How well do first-principles methods describe PrLuSe3 (Cmcm)?

Band gap
- calculated, HSE06: 0.96 eV
- calculated, r2SCAN+U, with Pr³⁺ and U = 5 eV, on the r2SCAN+rVV10 structure: 0.63 eV
- calculated, GGA-PBEsol: 0.00 eV
- lab: 1.56 eV (powder, diffuse reflectance)

Volume
- calculated, GGA-PBE: 26.64 Å³/atom
- calculated, PBE0: 26.39 Å³/atom
- calculated, LDA: 24.67 Å³/atom
- calculated, r2SCANh: 26.36 Å³/atom
- calculated, r²SCAN: 26.44 Å³/atom
- calculated, vdW-DF-cx: 25.63 Å³/atom
- calculated, optB86b-vdW: 26.01 Å³/atom
- calculated, r2SCAN0: 26.33 Å³/atom
- calculated, B3LYP: 27.59 Å³/atom
- calculated, revPBE: 27.27 Å³/atom
- calculated, rev-vdW-DF2: 26.06 Å³/atom
- calculated, revPBE+D3: 25.4 Å³/atom
- calculated, HSE06: 26.38 Å³/atom
- calculated, HSE06+D3: 25.18 Å³/atom
- lab: 25.67 Å³/atom (193 K, diffraction)